Calculated properties

With optPBE-vdW, we obtain for a (100) film of CaCuAl (slab thickness of about 14 Å, indexed in the ordered cell, Cu atoms nearest the surface replaced with Pt) (remark: doubtful) a mean density of states in a window of roughly ±0.2 eV centred on EF of 0.556 states/eV per atom.
With HSE06, we obtain for Pt2Au3 (space group R-3m, #166) a computed VBM–CBM gap of 0.00 eV.
With LDA, we obtain for TiNb2Mo (110) (space group F-43m, #216) (slab thickness = 6.8 Å) a work function φ of 4.37 eV.
With GFN1-xTB (tight binding), we obtain for WTiMo2S8 (space group Pmm2, #25) (remark: doubtful: it relaxed to a cell whose proportions differ from the given one's by over 8%) a mean density of states in a window of roughly ±0.4 eV centred on EF of 0.419 states/eV per atom.
With optB88-vdW, we obtain for Y2IrSi (space group Amm2) a mean density of states in a window of roughly ±0.2 eV centred on EF of 0.689 states/eV per atom and a mean Fermi velocity ⟨vF⟩ of 3.051 10⁵ m/s.
With r2SCAN, we obtain for Ti4Nb4Ir (110) (space group I4/mmm, #139) (slab thickness = 13.6 Å) a work function φ of 4.77 eV.
Calculations on MnPtCu2 (space group I4/mmm, #139) with PET-OMat-S (machine-learned potential) yield an incompressibility of 147 GPa.
With rVV10, we obtain for HfFeNi4 (space group R3m) (remark: doubtful: it includes the strain energy of another functional's geometry) a heat of formation of -0.27 eV atom⁻¹.
Calculations on CuGa2PS2 (space group I-4m2, #119) with HSE06 yield an incompressibility of 81 GPa.
With SevenNet-l3i5 (machine-learned potential), we obtain for Ir4Co (space group I4/m, #87) (remark: without LO-TO splitting) a highest optical phonon frequency at Γ of 211 cm^-1.
With HSE12s+SOC, we obtain for a neutral Ba vacancy in BaRhAl6 (space group P4/mmm) (32-atom cell) a mean density of states in a window of roughly ±0.4 eV centred on EF of 0.352 states/eV per atom.
Calculations on Sc3RuCoGa4 (space group P-6, #174) with r2SCAN+rVV10 yield a mean density of states in a window of roughly ±0.4 eV centred on EF of 0.527 states/eV per atom.
Calculations on a Sb atom occupying a Mo lattice site (SbMo) (site 2 of 3) in TaMo3Se6Te2 (space group P3m1, #156) (1/9 substitution) with r2SCAN+rVV10 yield a substitution energy E_sub of 3.71 eV.
With optB86b-vdW, we obtain for an I atom occupying a Se lattice site (ISe) (site 1 of 3) in Hg5ZnS3Se3 (space group P3m1, #156) (1/9 substitution) (remark: doubtful: it includes the strain energy of another functional's geometry) a substitution energy E_sub of -0.26 eV.
Calculations on K2CdSbH (100) (space group P2_1/m, #11) (slab thickness = 14.1 Å) with PBEsol yield an electron affinity (EA) of 1.23 eV.
With r2SCAN, we obtain for MgAgBi (110) (space group F-43m, #216) (slab thickness = 11.7 Å) a mean density of states in a window of roughly ±0.2 eV centred on EF of 0.136 states/eV per atom.
Calculations on Sr3AsSb (space group Pmmn, #59) with r2SCAN yield a cell parameter a of 4.774 Å, a cell length b of 7.666 Å, a cell parameter along the c axis of 9.770 Å, a calculated density of 4.268 g/cc, an average nearest-neighbor distance of 3.178 Å and an average nearest-neighbor distance around As (CN = 7) of 3.176 Å.
Calculations on Ti5Al2C3 MAX phase with r2SCAN yield a cell parameter a of 3.064 Å and a cell parameter along the c axis of 48.53 Å. As measured, Ti5Al2C3 (R-3m) has a = 3.064, c = 48.23 Å (powder, X-ray diffraction).
With mTASK, we obtain for Na2MnSiSe4 (space group P-4, #81) a maximum local spin moment of 4.563 μ_B.
Calculations on LiCd3Ti4Al4Ga4 (space group Fmm2) with PBEsol yield a mean density of states in a window of roughly ±0.4 eV centred on EF of 0.371 states/eV per atom and a mixing enthalpy with respect to Pmm2 CdTiAlGa and Pmm2 LiTiAlGa of 1.436 meV per atom.
With PBEsol, we obtain for Sc6Al2PO11 (space group P1) (far pair) a computed largest energy gap near the Fermi level of 1.755 eV and a computed occupied-unoccupied gap of 1.755 eV.
Calculations on BaAg2SiS2Te2 (space group C2, #5) with PBEsol yield a computed VBM–CBM gap of 0.52 eV.
Calculations on a Mo atom occupying an Ir lattice site (MoIr) in A15 Ti3Ir (1/8 substitution) with r2SCAN yield a substitution energy E_sub of 2.83 eV.
With PET-MAD-S 1.6 (machine-learned potential), we obtain for IrIn (space group C2/m) a mean atomic volume of 18.3 Å³ per atom.
With rev-vdW-DF2, we obtain for MgYCu2 (110) (space group Fm-3m, #225) (slab thickness = 11.6 Å) (remark: doubtful: it includes the strain energy of another functional's geometry) a γ_surf of 1.23 J m-2.
With r2SCAN, we obtain for FeRhPdZn (110) (space group F-43m, #216) (slab thickness = 6.3 Å) a total magnetic moment per atom of 1.05 Bohr magnetons per atom.
Calculations on AuAsO4 (space group I-4) with PBEsol (remark: without LO-TO splitting) yield a highest optical phonon frequency at Γ of 790 cm^-1.
Calculations on RuInSn (space group P4/mbm, #127) with PBEsol yield a computed VBM–CBM gap of 0.00 eV.
With HSE06, we obtain for a neutral S antisite on the Pt site (SPt) in PtSTe (space group P2_1/m, #11) (24-atom supercell) a mean density of states in a window of roughly ±0.4 eV centred on EF of 0.186 states/eV per atom.
With HSE06, we obtain for a neutral Ir antisite on the Ta site (IrTa) in TaMnIrRh (space group I-4m2, #119) (32-atom supercell) a mean density of states in a window of roughly ±0.4 eV centred on EF of 0.356 states/eV per atom, a spin polarisation of the electronic states near the Fermi level of -9.49 %, a total spin moment per cell of 1.011 μ_B and a maximum local spin moment of 4.188 μ_B.
With OFR2, we obtain for Rb2Si2Se5 (space group C2/c, #15) (remark: doubtful: it includes the strain energy of another functional's geometry) a heat of formation of -0.87 eV atom⁻¹.
With GAM, we obtain for a neutral Fe interstitial (Fe_i) in ZnFePO5 (space group P-1, #2) (32-atom host supercell, chemical potentials taken from the elemental phases) (remark: doubtful: it includes the strain energy of another functional's geometry) a ΔEf of 0.25 eV.